Computed values

Crystal, Symmetry, System, Method, Remark, Result, measured
Cs2Ni3Te4, Fmmm, -, DFT (PBEsol), -, minimum optical phonon frequency ω_min at the Γ point (imaginary modes negative) 40.37 1/cm, -
NaSrBi, -, "film, in (10-10) orientation,, thickness ≈ 7 Å, indices referred to the ordered cell, Ba substituted for the outermost Sr", PBEsol+D3(BJ), -, electron affinity χ 2.47 eV, -
zeta-vanadia, -, "neutral Hᵢ center, supercell of 42 atoms", DD-RSH-CAM, doubtful, computed widest gap in the density of states around EF 3.785 eV, "undoped V2O5 (layered bulk V2O5, Pmmn): optical gap 2.35 eV (optical measurement from earlier literature)"
L12 MnNi₃, -, "Sc_Ni center, 1-in-24 replacement", PET-OMat-S (machine-learned potential), -, energy of substitution -0.10 eV, -
Pt₇PdGe₃Si₅, Pm, -, TPSS, -, density of electronic states g(E) within roughly 0.4 eV on either side of the Fermi level 0.268 states/eV per atom, -
Mn2SbVO6, P21/c, -, DFT (PBEsol), not the ground state, total magnetic moment per atom 1.20 μB per atom, -
BeCdHgTe₃, Cm, -, DFT (PBEsol), -, minimum optical phonon frequency ω_min at the Γ point (imaginary modes negative) 29.41 1/cm, -
cobalt diselenide, Fd-3m, -, PET-OMat-S (machine-learned potential), -, average volume per atom 19.5 Å3/atom, CoSe2 (Pa-3): volume 16.76 Å³/atom (diffraction)
SbSeCl, P2₁/m, "neutral Vac_Se center, supercell of 24 atoms", DD-r²SCANH, -, computed widest gap in the density of states around EF 1.994 eV; computed HOMO-LUMO energy gap ΔEHL 1.994 eV, -
InGaAl₂P₄, R3m, "Si_P center (next to 3 Al and 1 Ga), 1-in-16 replacement", hybrid DFT (HSE06), doubtful, net magnetic moment of the simulation cell (spin only) 0.000 μB; maximum local spin moment 0.000 μB, -
CoIn₂(101), I4/mcm, 4.2 Å thick film, TASK, -, computed min. direct gap 0.362 eV, -
Pt₅Se₄, P2₁/c, -, PET-MAD-S 1.6 (machine-learned potential), -, ΔEf -0.37 eV atom⁻¹, "formation enthalpy -265.4 kJ/mol, or -0.3056 eV/atom (298 K)"
MgCd₇SSe₇, P3m1, "Al_Cd center (site 6 of 7), 1-in-21 replacement", optPBE-vdW, doubtful: it includes the strain energy of another functional's geometry, energy of substitution -0.07 eV, -
Zr₃AlC₂ MAX phase, P6₃/mmc, "Hg_Al center, 1-in-6 replacement", GAM, -, density of electronic states g(E) within roughly 0.4 eV on either side of the Fermi level 0.349 states/eV per atom, -
SiGe(001), Pnnm, H-terminated 7.9 Å slab, DFT (PBEsol), -, surface formation energy with respect to the bulk and H₂ molecules 0.256 J m-2, -
Cd₂OTe, I-42d, -, DFT (PBEsol), -, density of electronic states g(E) within roughly 0.4 eV on either side of the Fermi level 0.209 states/eV per atom, -